With DFT-LDA, we obtain for Sn2O in P-3m1, no. 164 (remark: without LO-TO splitting) a top zone-centre optical mode of 164 1/cm.
Calculations on SnGeSi6 in P-42m, no. 111 (+2.4% biaxial strain in the (001) plane) with r²SCANh yield a computed lowest direct band-gap energy E_dir of 0.772 eV.
With PET-MAD-S 1.6 (machine-learned potential), we obtain for Sr3STe2 in I4/mmm (remark: without LO-TO splitting) a top zone-centre optical mode of 221 1/cm.
With DFT (PBEsol), we obtain for Hf4PtZn in Cmmm, no. 65 a mean atomic volume of 19.0 Å³ per atom.
With r²SCAN+rVV10, we obtain for Ca2Rh3Cu2B4 in Fmmm, no. 69 a mean atomic volume of 13.1 Å³ per atom.
With r2SCAN meta-GGA, we obtain for YRuIrSi2 in I-4m2, no. 119 a ρλ along the c-axis of 9.544 10⁻¹⁶ Ω m².
Calculations on CaSO4 in I41/amd with DFT (PBEsol) yield a formation energy from the elements of -2.32 eV atom⁻¹. Experimentally, CaSO4 (anhydrite, Cmcm) has a formation enthalpy of -1434.5 kJ/mol, or -2.4779 eV/atom (298 K).
With HSE03, we obtain for IrPS in P2_13, no. 198 a computed lowest direct band-gap energy E_dir of 3.049 eV.
With SevenNet-l3i5 (machine-learned potential), we obtain for Sr2HfSe4 in I4/mmm, no. 139 (remark: without LO-TO splitting) a top zone-centre optical mode of 231 1/cm.
With optB88-vdW+U, we obtain for chromium diphosphide in P6_3/mmc, no. 194 a C33 of 424.8 GPa, a C44 of 88.13 GPa, a VRH Poisson's ratio of 0.331, a longitudinal wave velocity of the polycrystalline aggregate of 6.806 km/s, a v_t (polycrystal) of 3.421 km/s and a Debye temperature from elastic wave velocities of 465.3 K.
Calculations on Ga2AlP2As in I-4m2, no. 119 (-2.25% biaxial strain in the (001) plane, other dimensions held) with r²SCAN+D3(BJ) yield a total energy per atom referenced to zero strain of 14.08 meV atom⁻¹ and an average in-plane normal stress (+ tensile, − compressive) of -4.989 GPa.
With SOGGA, we obtain for Al4P3Sb in R3m, no. 160 (-1.2% uniaxial strain along [0001]) a mean atomic volume of 22.1 Å³ per atom.
With WC, we obtain for Ni3Sn in I4/mmm, no. 139 a computed energy band gap of 0.00 eV. In experiments on Ni3Sn (P63/mmc), the band gap is 0 eV (metallic, no gap).
Calculations on Cu2HgTiS4 in I-42m, no. 121 with PET-MAD-S 1.6 (machine-learned potential) yield a lowest zone-centre optic mode frequency (negative when imaginary) of 42.06 1/cm.
Calculations on CaAl2As2 in R-3m with optB88-vdW (remark: doubtful: it includes the strain energy of another functional's geometry) yield a formation energy from the elements of -0.83 eV atom⁻¹.
With HSE06+D3(BJ), we obtain for selenium in I4/mmm, no. 139 (remark: doubtful: the cell's symmetry or starting geometry may have kept it from a lower structure) a computed energy band gap of 0.00 eV. As measured, Se (P3121) has a band gap of 1.79 eV.
Calculations on K2Mg2AsP in P4mm, no. 99 (1 + 1 superlattice) with DFT (PBEsol) yield a K_0 of 31 GPa.
Calculations on MgNi in P4/mmm with DFT (PBEsol) yield a mean atomic volume of 13.6 Å³ per atom.
Calculations on Sn3Ge2Pb in I-4m2, no. 119 with mBEEF yield a mean atomic volume of 31.6 Å³ per atom.
Calculations on InHfF5 in Imm2, no. 44 with DFT (PBEsol) yield a formation energy from the elements of -3.11 eV atom⁻¹.
With r2SCAN meta-GGA, we obtain for Zr2AlSi2 in Immm, no. 71 an electron-phonon resistivity at 300 K of 22.6 μΩ cm.
With r²SCAN-L, we obtain for InAlN2 in Pmc2_1, no. 26 (-1.6% biaxial strain in the (010) plane) a computed lowest direct band-gap energy E_dir of 1.553 eV. In experiments on Al0.5In0.5N (alloy, wurtzite, P63mc), the optical gap is 2.56 eV (film, sputtered on sapphire, degenerate n-type 10^20-10^21 cm-3, Burstein-Moss shifted).
With DFT-LDA, we obtain for magnesium orthogermanate in Cmc2_1, no. 36 (remark: doubtful: it includes the strain energy of another functional's geometry) a formation energy from the elements of -2.66 eV atom⁻¹.
With r2SCAN meta-GGA, we obtain for AlBN2 in R3m, no. 160 (-1.5% uniaxial strain along [0001]) an a of 2.854 angstrom, a lattice parameter c of 27.48 angstrom, a ρ_calc of 3.382 g/cc, a mean nearest-neighbour (NN) spacing of 1.644 angstrom, a shortest center-to-vertex distance in the Al coordination polyhedron of 1.794 angstrom and a longest Al–neighbour distance in the first coordination sphere of 1.852 angstrom.